| compound | symmetry | case | method | remark | result | measured |
|---|---|---|---|---|---|---|
| In-Bi compound InBi | P4/nmm | (001)-oriented surface, 19.5 Å film | PW91 | doubtful | density of states within about 0.2 eV of the Fermi level 0.286 states/eV per atom | - |
| wurtzite GaP | P63mc | neutral Ga vacancy, under -1.5% of biaxial strain in the (0001) plane, 36-atom cell, P-rich | DFT (LDA) | doubtful: it includes the strain energy of another functional's geometry | formation energy 3.55 eV | - |
| SnPbGe2 | P3m1 | (11-20) surface, 8.9 Å film | DFT-PBE | - | electron affinity 4.25 eV | - |
| tungsten molybdenum sulfide (WMoS4) | P-6m2 | - | rev-vdW-DF2 | - | theoretical widest gap near the Fermi level 0.883 eV; theoretical gap between filled and empty levels 0.883 eV | WMoS4 (alloy, P63/mmc): band gap 1.4 eV (photoluminescence at ambient conditions) |
| indium gallium oxide (InGaO2) | - | freestanding sheet | r²SCAN+D3(BJ) | doubtful | electron affinity 6.52 eV | - |
| titanium iridium silicide (TiIrSi) | Pnma | Si_{Ir}^{0} defect, 24-atom cell, from the pure elements | DFT-PBEsol | - | formation energy 1.60 eV | - |
| rutile-type SiO2 | - | (001)-oriented surface, 8.0 Å film | DFT-PBE | doubtful: it includes the strain energy of another functional's geometry | surface energy 2.40 J/m² | SiO2 (phase not stated): mean surface energy 0.307 J/m² (silica) |
| SnC2Si9 | P3 | - | MACE-MPA-0 (machine-learned potential) | - | shear modulus (Hill average) 34.83 GPa; Young's modulus (Hill average) 89.05 GPa; elastic constant C11 119.2 GPa; elastic constant C12 49.39 GPa; elastic constant C13 32.50 GPa; elastic constant C33 135.8 GPa | - |
| CdRb2ICl3 | Immm | - | PET-MAD-S 1.6 (machine-learned potential) | - | highest zone-centre vibration of the computed cell 213.4 cm⁻¹ | - |
| hexagonal La2O3 | - | (0001)-oriented surface, 18.6 Å film | DFT-PBE | - | ionization energy 5.52 eV | - |
| TiTaNbC3 | Pm | neutral O interstitial, 24-atom cell | DFT-PBEsol | - | largest shift of a host atom 0.265 Å | - |
| magnesium cadmium zinc oxide (Mg2CdZn3O6) | P31m | (10-10)-oriented surface, 14.9 Å film | HSE06@PBE | - | ionization energy 7.18 eV | - |
| SrCuO2 | Cmcm | - | DFT-PBE | - | density of states within about 0.4 eV of the Fermi level 0.171 states/eV per atom | - |
| monoclinic WNiO4 | - | (001)-oriented surface, 7.3 Å film | DFT (LDA) | - | surface energy 1.64 J/m² | - |
| indium gallium aluminum nitride (InGaAlN3) | P2_1 | - | DFT-PBEsol | - | electron effective mass 0.18 electron masses | - |
| AlGaIn2Sc4N8 | Cm | - | DFT-PBE | doubtful: it includes the strain energy of another functional's geometry | energy of mixing from Sc4In3AlN8 and Sc4Ga3AlN8 in the Cm structure 5.042 meV/atom | - |